Simulation summary

[rigid-ion Morse (force field)] monoclinic CrLiO2 (space group C2/m, monoclinic), -0.75% biaxial strain parallel to (001) (remark: doubtful: it relaxed to a cell whose proportions differ from the given one's by over 8%): volume = 8.7 Å³ per atom [experiment: unstrained CrLiO2 (R-3m): volume = 8.76 Å³/atom (diffraction)]
[PET-OMat-S (machine-learned potential)] cubic AlIr2Nb (space group Fm-3m, cubic): volume = 15.6 Å³ per atom
[r2SCAN] cubic Pt3Nb (space group Pm-3m, cubic), uniaxial [001] strain of -1.5%: volume = 15.6 Å³ per atom [experiment: unstrained Pt3Nb (P21/m): volume = 15.35 Å³/atom (diffraction)]
[MACE-MPA-0 (machine-learned potential)] SrPbLa2CoTe2O12 (space group R3): volume = 13.7 Å³ per atom
[HSE06] tetragonal MnCs2F4 (space group I4/mmm, tetragonal): volume = 20.2 Å³ per atom
[r²SCAN+D3(BJ)] triclinic C42H24N16Se2 (space group P-1, triclinic): volume = 11.3 Å³ per atom
[PET-OMat-S (machine-learned potential)] B2 RuHf: volume = 17.0 Å³ per atom [experiment: volume = 16.90 Å³/atom (diffraction)]
[MACE-MPA-0 (machine-learned potential)] Zr3PtPdNiAl3 (space group P-62m): volume = 17.3 Å³ per atom
[WC] tetragonal MgAg2SiO4 (space group I-4, tetragonal), at p = 4 GPa: volume = 12.5 Å³ per atom
[PET-MAD-S 1.6 (machine-learned potential)] hexagonal GaZn4Pt2Si (space group P-62m, hexagonal): volume = 15.3 Å³ per atom
[MACE-MPA-0 (machine-learned potential)] tetragonal CoFe4As4 (space group I4/m, tetragonal): volume = 14.1 Å³ per atom
[r2SCAN] hexagonal K6AsBi (space group P-6m2, hexagonal), -0.5% biaxial strain parallel to (10-10): volume = 41.0 Å³ per atom